Computed values

Task: estimate the r2SCAN+SOC result for CuRbTe3 (C2/c).
Answer: cell volume per atom 33.1 Å³ per atom

Q: What does r²SCAN give for BiPbFr (Imm2)?
A: The cell volume per atom is 45.9 Å³ per atom.

Task: estimate the PET-OMat-S (machine-learned potential) result for Ni2Ti2ZrHf3 (I4mm).
Answer: cell volume per atom 17.9 Å³ per atom

Task: estimate the r²SCAN result for Cd3SSe2 (P63mc).
Answer: cell volume per atom 27.7 Å³ per atom

Task: estimate the PET-OMat-S (machine-learned potential) result for SnZrHf (P-62m).
Answer: cell volume per atom 22.8 Å³ per atom

Q: What does LDA give for PtAu (Cmmm)?
A: The cell volume per atom is 15.8 Å³ per atom.

Task: estimate the PBEsol result for Co4Ti5ZrSi6 (Amm2).
Answer: cell volume per atom 13.6 Å³ per atom

Q: What does r²SCAN give for Sn2ZnTm (P4/nmm)?
A: The cell volume per atom is 23.2 Å³ per atom.

Q: What does SevenNet-0 (machine-learned potential) give for Gd2Ge2O7 (C2/m)?
A: The cell volume per atom is 15.0 Å³ per atom.
Measurements on Gd2Ge2O7 (P1) find a volume of 13.02 Å³/atom (diffraction).

Task: estimate the r²SCAN result for Sn2AuCu2Ag (Cmcm).
Answer: cell volume per atom 18.2 Å³ per atom

Q: What does PET-OMAD-S (machine-learned potential) give for RuOs3Ti2Si2 (Pn-3m)?
A: The cell volume per atom is 13.3 Å³ per atom.

Q: What does PBEsol give for LuCuO3 (R-3c)?
A: The cell volume per atom is 10.3 Å³ per atom.